DFT results

Task: estimate the r2SCAN meta-GGA result for O substituting for N (site 3 of 3) in In4AlN5 in I-4m2 (1 in 25).
Answer: unit cell dimension a 3.441 Å, cell parameter along the c axis 24.46 Å, average bond length at the dopant site (4 nearest neighbors) 2.127 Å and relative variation of the volume per atom 0.396 %

Task: estimate the r2SCAN meta-GGA result for Zr6Al2P in P31m, trigonal.
Answer: unit cell dimension a 7.588 Å and cell parameter along the c axis 3.697 Å

Task: estimate the DFT (PBEsol) result for a Lu substitutional on Gd (LuGd) in GdLa3O in Cmmm, orthorhombic (1 in 6).
Answer: unit cell dimension a 7.186 Å, b 7.195 Å, cell parameter along the c axis 5.077 Å, average bond length at the dopant site (12 nearest neighbors) 3.587 Å and relative variation of the volume per atom -0.065 %

Task: estimate the r2SCAN meta-GGA result for a Bi substitutional on Si (BiSi) in wurtzite-stannite Cu2MnSiSe4 (1 in 4).
Answer: unit cell dimension a 7.983 Å, b 6.845 Å, cell parameter along the c axis 6.570 Å, average bond length at the dopant site (4 nearest neighbors) 2.740 Å and relative variation of the volume per atom 3.481 %

Task: estimate the r2SCAN meta-GGA result for Sc2SiTe in R-3m, rhombohedral.
Answer: unit cell dimension a 3.993 Å, cell parameter along the c axis 20.13 Å, calculated density 4.402 g/cm³, mean distance to the closest neighbouring atom 2.790 Å and minimum interatomic distance 2.723 Å

Q: What does r2SCAN meta-GGA give for a Pb substitutional on Nb (PbNb) (7-fold site) in Nb5Se4 in I4/m, tetragonal (1 in 15)?
A: The unit cell dimension a is 10.01 Å, the cell parameter along the c axis is 3.528 Å, the average bond length at the dopant site (7 nearest neighbors) is 2.916 Å and the relative variation of the volume per atom is 3.659 %.

Task: estimate the DFT (PBEsol) result for a Se substitutional on I (SeI) (5-fold site) in K2PtI6 in P4/mnc, tetragonal (1 in 24).
Answer: unit cell dimension a 7.372 Å, cell parameter along the c axis 11.82 Å, mean separation between the doped site and its nearest neighbour (NN) 2.438 Å and relative variation of the volume per atom -0.636 %

Task: estimate the r2SCAN meta-GGA result for a Ge substitutional on Ga (GeGa) in In3GaAs3Sb in R3m, rhombohedral (1 in 4).
Answer: unit cell dimension a 4.343 Å, average bond length at the dopant site (4 nearest neighbors) 2.644 Å and relative variation of the volume per atom 1.016 %

Task: estimate the HSE06 hybrid DFT result for a Se substitutional on O (SeO) (site 3 of 3) in Ba2WO3F4 in Cc, monoclinic (1 in 12).
Answer: unit cell dimension a 11.97 Å, b 9.424 Å, cell parameter along the c axis 7.458 Å, average bond length at the dopant site (2 nearest neighbors) 2.486 Å and relative variation of the volume per atom 5.761 %

Task: estimate the r2SCAN meta-GGA result for FeSi in Pm-3m.
Answer: unit cell dimension a 2.727 Å, calculated density 6.873 g/cm³, mean distance to the closest neighbouring atom 2.362 Å and minimum interatomic distance 2.362 Å
When FeSi (Pm-3m) is measured, a = 2.77 Å (film, X-ray diffraction). When FeSi (cubic, P213) is measured, the density is 6.1 g/cm³ (298 K).

Task: estimate the r2SCAN meta-GGA result for Au2AgIn2Sn in P-4m2, tetragonal.
Answer: unit cell dimension a 4.669 Å and cell parameter along the c axis 6.376 Å

Task: estimate the r2SCAN meta-GGA result for a Sc substitutional on Ti (ScTi) in rock-salt TiN in Fm-3m, cubic (6.25% Sc).
Answer: unit cell dimension a 4.255 Å, average bond length at the dopant site (6 nearest neighbors) 2.165 Å and relative variation of the volume per atom 1.054 %

Task: estimate the DFT (PBEsol) result for a (100) thin film of CaAu2Si2 (about 11 Å thick).
Answer: unit cell dimension a 4.306 Å, b 9.985 Å, mean distance to the closest neighbouring atom 2.566 Å and distance between the outermost atomic planes 8.902 Å

Task: estimate the r2SCAN meta-GGA result for Nb2NiAl3 in P63/mmc.
Answer: unit cell dimension a 5.126 Å and cell parameter along the c axis 7.795 Å

Q: What does r2SCAN meta-GGA give for Sr substituting for W in WAl12 in Im-3 (1 in 4)?
A: The unit cell dimension a is 7.639 Å, the average bond length at the dopant site (12 nearest neighbors) is 3.017 Å and the relative variation of the volume per atom is 4.019 %.

Q: What does HSE06 hybrid DFT give for an Al substitutional on N (AlN) in CuBC4N4 in P-43m, cubic (1 in 16)?
A: The unit cell dimension a is 5.517 Å, the mean separation between the doped site and its nearest neighbour (NN) is 1.884 Å and the relative variation of the volume per atom is 4.212 %.

Q: What does r2SCAN meta-GGA give for an Ir substitutional on Al (IrAl) in Ti3Al in P63/mmc, hexagonal (1 in 6)?
A: The unit cell dimension a is 5.712 Å, the cell parameter along the c axis is 4.651 Å, the average bond length at the dopant site (12 nearest neighbors) is 2.833 Å and the relative variation of the volume per atom is -0.817 %.

Q: What does r2SCAN meta-GGA give for Ag substituting for Sn in TlSnGaF6 in P3 (1 in 6)?
A: The unit cell dimension a is 5.675 Å, the cell parameter along the c axis is 5.377 Å, the average bond length at the dopant site (3 nearest neighbors) is 2.442 Å and the relative variation of the volume per atom is 1.378 %.

Task: estimate the r2SCAN meta-GGA result for Ru substituting for Ta in C15 TaCo2 in Fd-3m (1 in 8).
Answer: unit cell dimension a 6.726 Å, average bond length at the dopant site (16 nearest neighbors) 2.778 Å and relative variation of the volume per atom -1.271 %

Q: What does DFT (PBEsol) give for a (11-20) thin film of Sr2BiI (about 10 Å thick (on the ordered crystal's own axes))?
A: The unit cell dimension a is 8.219 Å, the b is 8.412 Å, the mean distance to the closest neighbouring atom is 3.261 Å and the distance between the outermost atomic planes is 7.793 Å.

Task: estimate the r2SCAN meta-GGA result for a Sb substitutional on P (SbP) in rock-salt InP (1 in 16).
Answer: unit cell dimension a 5.534 Å, average bond length at the dopant site (6 nearest neighbors) 2.915 Å and relative variation of the volume per atom 2.298 %

Task: estimate the r2SCAN meta-GGA result for Mo substituting for Ir in fcc Ir in Fm-3m (1 in 27).
Answer: unit cell dimension a 3.846 Å, average bond length at the dopant site (12 nearest neighbors) 2.691 Å and relative variation of the volume per atom 0.204 %

Q: What does r2SCAN meta-GGA give for La2Ir2Cu in C2/m, monoclinic?
A: The unit cell dimension a is 9.555 Å, the b is 5.817 Å and the cell parameter along the c axis is 4.312 Å.

Q: What does r2SCAN meta-GGA give for a Ga substitutional on B (GaB) in FeB-type TiB (25% Ga)?
A: The unit cell dimension a is 6.404 Å, the b is 3.152 Å, the cell parameter along the c axis is 4.740 Å, the average bond length at the dopant site (2 nearest neighbors) is 2.133 Å and the relative variation of the volume per atom is 12.93 %.